First-principles data

zinc bismuth oxide (ZnBi2O6) (Pnnm), cell parameters taken from NiBi2O6 by hybrid DFT (HSE06) => calculated band gap 0.8 eV; vs lab value: unstrained ZnBi2O6 (P42/mnm): band gap = 1.7 eV (powder, optical band gap)
AlNbO4 (aluminum niobate) (P2_12_12), (100) in-plane biaxial strain of +0.5% by hybrid DFT (HSE06) => calculated smallest direct gap 4.099 eV